When K₂Ga₃ (I4/mmm) is calculated with r2SCAN, the mean Bader basin volume (K) is 23.4 Å³ and the mean Bader basin volume (Ga) is 29.9 Å³. When SrAu₄Al₈Si (I4/mmm) is calculated with r2SCAN, the electrons per atom (filled shells, Au 5d) is 9.5, the band centre from the Fermi level (filled shells, Au 5d) is -6.18 eV, the electrons per atom (filled shells, Al 3p) is 2.2, the band centre from the Fermi level (filled shells, Al 3p) is -3.82 eV, the electrons per atom (filled shells, Si 3p) is 3.4 and the band centre from the Fermi level (filled shells, Si 3p) is -3.14 eV. Experimentally, BaZn2(AsO4)2 (P21/c) has a volume of 15.90 Å³/atom (diffraction). We ran r2SCAN on BaZn2(AsO4)2 (R-3) and found that its volume is 13.1 Å³/atom. We ran r2SCAN on LaNi₂PN (Cmcm) and found that its quadrupole coupling size (Ni) is 16.2 MHz, its highest NQR line (Ni) is 8.66 MHz, its field gradient Vzz (P) is 0.77 ×10²¹ V/m², its field gradient's asymmetry (P) is 0.72, its field gradient Vzz (N) is 5.75 ×10²¹ V/m² and its field gradient's asymmetry (N) is 0.29. When Fr₂PaBr₆ (Fm-3m) is calculated with r²SCAN+rVV10, the mean Bader charge (Fr) is 0.87 e, the mean Bader charge (Pa) is 2.29 e and the mean Bader charge (Br) is -0.67 e. When Ti₂MoAu₂ (Cmmm) is calculated with r2SCAN, the mean interband ε2 from 800 to 2500 nm is 36. When BaCaMgSbAs (Cmc21) is calculated with r²SCAN+rVV10, the gap slope with pressure is -45.1 meV/GPa, the computed gap slope with log volume is 1.89 eV, the computed least direct gap slope with log volume is 1.55 eV and the hydrostatic bulk modulus is 41.8 GPa. When Ac(OH)Br2 (P21/m) is calculated with r²SCAN+rVV10, the nearest neighbours (O–H) is 0.97 Å, the nearest neighbours (H–Br) is 2.37 Å, the nearest neighbours (Ac–O) is 2.42 Å and the nearest neighbours (O–Br) is 3.21 Å. When ZrTe (P4/nmm) is calculated with r²SCAN+rVV10, the elastic constant (C11) is 157 GPa, the elastic constant (C12) is 75.6 GPa, the elastic constant (C13) is 22.8 GPa, the elastic constant (C33) is 43.5 GPa, the elastic constant (C44) is 25.2 GPa and the elastic constant (C66) is 93.1 GPa. When ordered MgIn₃.₇₅Ga₀.₂₅ (P4/mmm) is calculated with r2SCAN, the reflectance (450 nm) is 90 %, the reflectance (550 nm) is 91 %, the reflectance (633 nm) is 91 % and the reflectance (650 nm) is 91 %. We ran r2SCAN on LuPdCuCd (F-43m) and found that its colour CIELAB (L*) is 86, its colour CIELAB (a*) is 4, its colour CIELAB (b*) is 38 and its colour CIELAB (C*) is 38. When Na₂PdP₂O₇ (C2/c) is calculated with r²SCAN shifted to the HSE06 gap, the onset of direct absorption at 1 per μm is 3.90 eV, the computed onset above band gap is 0.20 eV, the onset of direct absorption at 10 per μm is 5.58 eV, the direct absorption at 589 nm is 0.00 per μm and the efficiency of an ideal solar cell 0.5 μm thick by direct absorption is 0.1 %. We ran r²SCAN+rVV10 on Rb₃Y₃PaSe₈ (R-3m) and found that its bulk over shear modulus is 1.61, its longitudinal sound speed is 3.64 km/s, its transverse sound speed is 2.12 km/s, its mean sound speed is 2.36 km/s, its Debye temperature is 220 K and its minimum lattice thermal conductivity is 0.43 W/(m K). We ran r2SCAN on TaNb₄Sn (C2/m) and found that its electrons per atom (filled shells, Sn 5p) is 2.8 and its band centre from the Fermi level (filled shells, Sn 5p) is -3.31 eV. We ran HSE06 on TlAgMgSe₂ (Cmme) and found that its computed band gap is 1.84 eV. We ran r2SCAN on the 119Sn Mössbauer effect in Y₃ZnGa₃Sn₂ (P-62m) and found that its isomer shift against CaSnO3 or SnO2 (Sn) is 1.85 mm/s, its quadrupole splitting (Sn) is 1.31 mm/s, its field gradient Vzz (Sn) is -15.8 ×10²¹ V/m² and its field gradient's asymmetry (Sn) is 0.00.